At the DFT (r2SCAN) level, a zinc-blende AlP(110) slab (F-43m, cubic) (11.6 Å thin film) shows a calculated electronic band gap of 1.6 eV. Experiment gives bulk AlP (F-43m) a band gap of 2.42 eV (298 K).
According to DFT (PBEsol), an α-MoSi2(100) slab (8.0 Å thin film) has a calculated electronic band gap of 0.0 eV.
At the HSE06@PBE level, the (110) surface of 3C-SiC (F-43m) (7.7 Å film, hydrogen-capped) shows a calculated electronic band gap of 3.0 eV. Experimentally, bulk SiC (3C, F-43m) has a band gap of 2.4 eV (300 K).
According to HSEsol, an ordered Ga0.5Al0.5As0.5Sb0.5(11-20) slab (P3m1, trigonal) (4.2 Å thin film) has a calculated electronic band gap of 2.3 eV.
At the PBE+D3(BJ) level, a free-standing 2D crystal of Sn3Se4S2 (P-1, triclinic) (layer count 2) shows a calculated electronic band gap of 0.9 eV.
At the hybrid DFT (HSE06) level, a ZnSnSb2(110) slab (I-42d, tetragonal) (6.7 Å thin film) shows a calculated electronic band gap of 0.3 eV. When bulk ZnSnSb2 (chalcopyrite, I-42d) is measured, the band gap is 0.4 eV (298 K).
According to DFT (PBE), a (001)-cut slab of AlAs (thickness ≈ 8 Å, In substituted for the outermost Al) has a calculated electronic band gap of 0.0 eV.
According to HSE06@PBE, K2AlBZrO6 (R3m) has a calculated electronic band gap of 5.1 eV.
At the DFT (r2SCAN) level, LiBS2 (I-42d, tetragonal) shows a calculated electronic band gap of 2.9 eV.
At the r2SCAN+D3(BJ) level, a free-standing 2D crystal of Janus SnSSe (P3m1, trigonal) (1 layer thick) shows a calculated electronic band gap of 1.2 eV. Experiment gives SnSSe (alloy, P-3m1) a band gap of 1.59 eV (nanostructure, diffuse reflectance).
At the HSE06@PBE level, a free-standing 2D crystal of ordered In0.5GaAl0.5S3 (Cm, monoclinic) (1 layer thick) shows a calculated electronic band gap of 1.9 eV.
According to HSEsol, Se5S4 (P1, triclinic) has a calculated electronic band gap of 1.7 eV.
According to DFT-LDA, a Fe(001) slab (Im-3m, cubic) (13.8 Å thin film) has a calculated electronic band gap of 0.0 eV. In experiments on bulk Fe (Im-3m), the band gap is 0 eV (a metal, no gap).
At the DFT (r2SCAN) level, a RuNiAl6(11-20) slab (P-6m2, hexagonal) (6.3 Å thin film) shows a calculated electronic band gap of 0.0 eV.
According to HSE03, Al3BAs4 (P-43m) has a calculated electronic band gap of 1.1 eV.
At the DFT (PBEsol) level, an ordered Ge0.5Si0.5O2(100) slab (Pmn21, orthorhombic) (5.5 Å thin film) shows a calculated electronic band gap of 3.0 eV.
According to PBE+D3(BJ), a zinc-blende BAs(110) slab (21.9 Å thin film) has a calculated electronic band gap of 0.3 eV. Experiment gives BAs (cubic, F-43m) a band gap of 2.1 eV (single crystal, (110) face, approximate, interior of cleaved surface, p-type, possible tip-induced band bending, scanning tunnelling spectroscopy).
At the hybrid DFT (HSE06) level, a free-standing 2D crystal of Zr2SnPtS8 (C2/m, monoclinic) (layer count 2) shows a calculated electronic band gap of 1.9 eV.
At the DFT (r2SCAN) level, a fcc Cu(110) slab (3.8 Å thin film) shows a calculated electronic band gap of 0.0 eV. Experimentally, bulk Cu (Fm-3m) has a band gap of 0 eV (a metal, no gap).
At the vdW-DF level, WReS2Te2 (Pm, monoclinic) shows a calculated electronic band gap of 0.0 eV.
According to DFT-LDA, cubic BN has a calculated electronic band gap of 4.4 eV. When it is measured, the band gap is 6.4 eV (cubic).
At the HSE06@PBE level, a sheet of Al2SeS (P63mc) (3 layers) shows a calculated electronic band gap of 2.2 eV.
At the vdW-DF-cx level, the (111) surface of Cu2O (Pn-3m) (7.5 Å film) shows a calculated electronic band gap of 0.5 eV. Experiment gives bulk Cu2O (Pn-3m) a band gap of 2.1 eV (298 K).
At the PBE0@PBE level, Sb8Se3S9 (Pm) shows a calculated electronic band gap of 2.1 eV.
According to DFT (r2SCAN), ordered Mg0.5Zn0.5O (Cmmm, orthorhombic) has a calculated electronic band gap of 2.6 eV. Experiment gives Mg0.5Zn0.5O (alloy) a band gap of 4.5 eV (film).
According to DFT (r2SCAN), a cubic ZnS(110) slab (9.5 Å thin film) has a calculated electronic band gap of 2.9 eV. Experimentally, bulk ZnS (zinc blende, F-43m) has a band gap of 3.68 eV (direct, bulk).
At the rSCAN level, a sheet of CrSBr (Pmmn) (2 layers) shows a calculated electronic band gap of 0.9 eV. Measurements on CrSBr (Pmmn) find an optical gap of 1.33 eV (film, 1 layer, 4 K, micro-photoluminescence).
At the DFT (PBE) level, a tetragonal HfO2(100) slab (3.5 Å thin film) shows a calculated electronic band gap of 3.9 eV. Experiment gives bulk HfO2 (phase not stated) a band gap of 5.8 eV (approximate).
According to PBE+D3(BJ), phenacite-type Ge3N4 has a calculated electronic band gap of 1.9 eV.
According to HSE06@PBE, an ordered Al0.5Ga0.5As(010) slab (Cm, monoclinic) (4.0 Å thin film) has a calculated electronic band gap of 2.6 eV.
At the PBE0@PBE level, the (11-20) surface of NaYF4 (R-3m) (7.9 Å film) shows a calculated electronic band gap of 9.0 eV.
At the HSE06@PBE level, a zinc-blende InP(110) slab (F-43m, cubic) (4.2 Å thin film) shows a calculated electronic band gap of 2.5 eV. As measured, bulk InP (F-43m) has a band gap of 1.35 eV (300 K).